{"formula": "Zn4Te2SeS", "sg": "P-42m", "xc": "DFT (PBEsol)", "remark": "doubtful", "direction-averaged optical dielectric constant": 8.174, "mean long-wavelength refractive index": 2.859}
{"formula": "thallium chloride", "sg": "Fm-3m, cubic", "xc": "DFT (PBEsol)", "direction-averaged optical dielectric constant": 4.144, "mean long-wavelength refractive index": 2.036, "optical birefringence (extraordinary minus ordinary)": 0.000, "expt.": "TlCl (Pm-3m): electronic permittivity 5.1 (square of refractive index); TlCl (cubic, Pm-3m): refractive index 2.247 (at 589 nm)"}
{"formula": "TiGeO4", "sg": "Cmmm", "xc": "DFT (PBEsol)", "remark": "doubtful", "direction-averaged optical dielectric constant": 5.975}
{"formula": "TiV₂MoO₁₀", "sg": "P4mm, tetragonal", "xc": "DFT (PBE)", "remark": "doubtful", "direction-averaged optical dielectric constant": 5.185, "mean long-wavelength refractive index": 2.277}
{"formula": "YGaAlN3", "sg": "Cc", "xc": "DFT (PBEsol)", "direction-averaged optical dielectric constant": 5.869}
{"formula": "ordered BaI₁.₇₅Cl₀.₂₅", "sg": "Pm, monoclinic", "xc": "DFT-LDA", "direction-averaged optical dielectric constant": 4.674, "mean long-wavelength refractive index": 2.162}
{"formula": "MgCd₂ZnTe₄", "sg": "I-4, tetragonal", "xc": "DFT (PBEsol)", "remark": "doubtful", "direction-averaged optical dielectric constant": 7.905, "mean long-wavelength refractive index": 2.812}
{"formula": "GaAlN2", "sg": "P3m1", "xc": "r2SCAN+D3(BJ)", "direction-averaged optical dielectric constant": 4.733, "mean long-wavelength refractive index": 2.175, "optical birefringence (extraordinary minus ordinary)": 0.034, "expt.": "Al0.5Ga0.5N (alloy, P63mc): electronic permittivity 4.4 (film, in the basal plane, infrared ellipsometry)"}
{"formula": "TiGeSi₂O₈", "sg": "C2, monoclinic", "xc": "AM05", "direction-averaged optical dielectric constant": 2.673, "mean long-wavelength refractive index": 1.635}
{"formula": "SnSiGe₄N₈", "sg": "Pm, monoclinic", "xc": "RPBE", "direction-averaged optical dielectric constant": 5.158, "mean long-wavelength refractive index": 2.271}
{"formula": "Ca₂CdC₃N₆", "sg": "C2/m, monoclinic", "xc": "DFT (PBEsol)", "direction-averaged optical dielectric constant": 3.795, "mean long-wavelength refractive index": 1.948}
{"formula": "ZnCdC₂O₆", "sg": "R-3, rhombohedral", "xc": "DFT (PBE)", "direction-averaged optical dielectric constant": 3.378, "mean long-wavelength refractive index": 1.838, "optical birefringence (extraordinary minus ordinary)": -0.254}
{"formula": "MgBe3O4", "sg": "Cm", "xc": "DFT (PBE)", "direction-averaged optical dielectric constant": 3.094, "mean long-wavelength refractive index": 1.759}
{"formula": "magnesium oxide", "sg": "P4₂/mnm, tetragonal", "xc": "DFT (PBE)", "direction-averaged optical dielectric constant": 2.913, "expt.": "MgO (Fm-3m): electronic permittivity 2.95 (table mostly at 300 K)"}
{"formula": "willemite-II Si3N4", "sg": "I-43d", "xc": "AM05", "direction-averaged optical dielectric constant": 4.736, "mean long-wavelength refractive index": 2.176, "optical birefringence (extraordinary minus ordinary)": 0.000, "expt.": "Si3N4 (amorphous): refractive index 2.05 (infrared); Si3N4 (phase not stated): electronic permittivity 4"}
{"formula": "Cs3RbH4", "sg": "Pm-3m", "xc": "r2SCAN meta-GGA", "direction-averaged optical dielectric constant": 2.811, "mean long-wavelength refractive index": 1.677, "optical birefringence (extraordinary minus ordinary)": 0.000}